Computed values

According to r²SCAN, Lu3B5O12 [Pmna] has a ρ_calc of 7.05 g/cc, an energy relative to the most stable decomposition products of 1 meV/atom and a cohesive energy per atom of 7.00 eV atom⁻¹.
According to r²SCAN, the yttrium indium nitride Y4InN5 [#87] has a ρ_calc of 6.27 g/cc and a cohesive energy per atom of 5.82 eV atom⁻¹.
According to r²SCAN, Mg2MnRuN4 [I-4] has a largest local moment of 3.26 μB, a spontaneous magnetization of 0.35 T, an unsigned degree of spin polarisation at EF of 62 % and an energy change from FM to the most stable non-FM ordering of 21 meV per magnetic atom.
At the r²SCAN level, the Co-V-Al compound Co2VAl [#225] shows a largest local moment of 1.12 μB, a spontaneous magnetization of 0.50 T, an unsigned degree of spin polarisation at EF of 100 % and an energy change from FM to the most stable non-FM ordering of 106 meV per magnetic atom. When it is measured, the ordered moment is 0.92 μB (for Co) and the saturation moment per atom is 0.412 μB (L2_1/B2, partial B2 disorder).
At the r2SCAN+U+rVV10 level, the nickel iridium chloride NiIrCl5 [#12] shows a volume of 21.4 A^3/atom.
According to r2SCAN+U+rVV10, CrRuSbO7 [#9] has a ρ_calc of 6.13 g/cc, an energy relative to the most stable decomposition products of 62 meV/atom and a DOS at EF of 0.20 per eV per atom.
According to r²SCAN, CuScSiS4 [I-4] has an enthalpy of formation of -1.08 eV atom⁻¹.
According to the RPA on the spins' coupling (on r2SCAN+U's orbitals), the aluminum chromium oxide Al3CrO6 [#146] (remark: too small to rank the orders) has a RPA energy gain of ferromagnetic over antiparallel alignment of -2 meV per magnetic atom.
According to r2SCAN+rVV10, 1T-hafnium disulfide [#164] (no spin) has a calculated Eg of 1.33 eV. As measured, HfS2 (P-3m1) has a band gap of 2.02 eV (300 K, transmittance and thermoreflectance).
According to r²SCAN, the silver boride Ag3B2 [#147] has a volume of 13.2 A^3/atom.
According to r²SCAN, HfHO [#115] has a magnetic moment of 0.00 μ_B/atom.
At the r²SCAN level, BaHf15O31 [P1] shows a magnetic moment of 0.00 μ_B/atom.
According to revTPSS, the yttrium rhodium germanide Y4Rh7Ge6 [#229] has a volume of 16.8 A^3/atom.
At the r²SCAN level, Sn2Si [P-3] shows a magnetic moment of 0.00 μ_B/atom.
According to r2SCAN+U, the copper iron oxide Cu5FeO4 [#2] has a bulk modulus B of 67 GPa.
According to r2SCAN+U, the nickel indium gallium oxide Ni2InGaO5 [#55] has an enthalpy of formation of -1.62 eV atom⁻¹.
At the r²SCAN level, the barium platinum oxide Ba2PtO2 [#139] shows a ρ_calc of 8.20 g/cc and a cohesive energy per atom of 5.27 eV atom⁻¹.
According to r²SCAN, Be2GaAl5Si2N10 [#4] has a ρ_calc of 3.60 g/cc and a cohesive energy per atom of 5.68 eV atom⁻¹.
According to r²SCAN, the thallium gold selenide TlAuSe2 [#127] has a calculated Eg of 0.00 eV.
At the r2SCAN+rVV10 level, the titanium nickel phosphide Ti2Ni4P3 [#62] shows an enthalpy of formation of -0.94 eV atom⁻¹.
At the r²SCAN level, the calcium iridium oxide Ca3IrO5 [#15] shows a ρ_calc of 5.69 g/cc, an energy relative to the most stable decomposition products of 73 meV/atom and a cohesive energy per atom of 5.49 eV atom⁻¹.
At the GGA-PBEsol level, the lithium iron nitride Li2FeN2 [#72] shows a ρ_calc of 3.40 g/cc, an energy relative to the most stable decomposition products of 9 meV/atom and a DOS at EF of 0.41 per eV per atom.
At the PBEsol against the same mixture relaxed again level, Co7Al [Im-3m] (compare: mixture) shows a PBEsol energy relative to the mixture of competing phases of 117 meV/atom.
At the r2SCAN+rVV10 level, BiSb2S5 [#166] shows an enthalpy of formation of -0.16 eV atom⁻¹.